{"compound": "Sc6NiTe2", "space_group": "#189", "system": "under uniaxial strain of -2.4% in the [11-20] direction", "method": "LDA", "V/N [A^3/atom]": 20.1}
{"compound": "mercury sulfide (HgS)", "space_group": "#216", "system": "cell parameters taken from HgSe", "method": "LDA", "bulk elastic modulus [GPa]": 34, "lab value": "HgS (P3221): bulk modulus = 19.4 GPa (powder, high-pressure X-ray diffraction to 20 GPa)"}
{"compound": "CsB2C6", "space_group": "#38", "system": "under uniaxial strain of +0.8% in the [010] direction", "method": "PET-OMat-S (machine-learned potential)", "V/N [A^3/atom]": 15.9}
{"compound": "MoRu2Co", "space_group": "#187", "method": "LDA", "magnetization M [μB per atom]": 0.29}